Calculated properties

As measured, unstrained Li2O (antifluorite, Fm-3m) has a highest zone-centre phonon of 520 cm⁻¹ (powder, Raman spectroscopy). Calculations on Li2O (Fm-3m) (+0.5% uniaxial strain along [001]) with DFT-PBEsol (remark: without LO-TO splitting) yield a top optical phonon of 540 cm⁻¹. With HISS, we obtain for WV2S5Te (No. 8) (lattice fixed to that of WMo2S5Te) a calculated band gap of 0.00 eV. With DFT-PBEsol, we obtain for ZrRuIr6 (No. 123) a density of states within about 0.2 eV of the Fermi level of 0.793 states/eV per atom, a shear modulus (Hill average) of 197.6 GPa, a Young's modulus (Hill average) of 493.1 GPa, an elastic constant C11 of 590.5 GPa, an elastic constant C12 of 140.9 GPa and an elastic constant C13 of 235.6 GPa. Calculations on NbPt (No. 10) with DFT-HSE06 yield a density of states within about 0.2 eV of the Fermi level of 0.374 states/eV per atom. With DFT (LDA), we obtain for CoAl4 (No. 139) (+1.12% shear deformation between [110] and [001]) a density of states within about 0.2 eV of the Fermi level of 0.427 states/eV per atom. Calculations on LaPdAs (No. 109) with SCAN+rVV10 yield a density of states within about 0.2 eV of the Fermi level of 0.397 states/eV per atom. With DFT-r2SCAN, we obtain for In3AlNP3 (No. 8) (+3.6% shear deformation between [001] and [010]) a lowest optical phonon at the zone centre (negative if imaginary) of 59.11 cm⁻¹. Calculations on MgCd3Se4 (No. 215) (lattice fixed to that of MgCd3S4) with DFT-HSE06 yield a calculated smallest direct gap of 2.426 eV.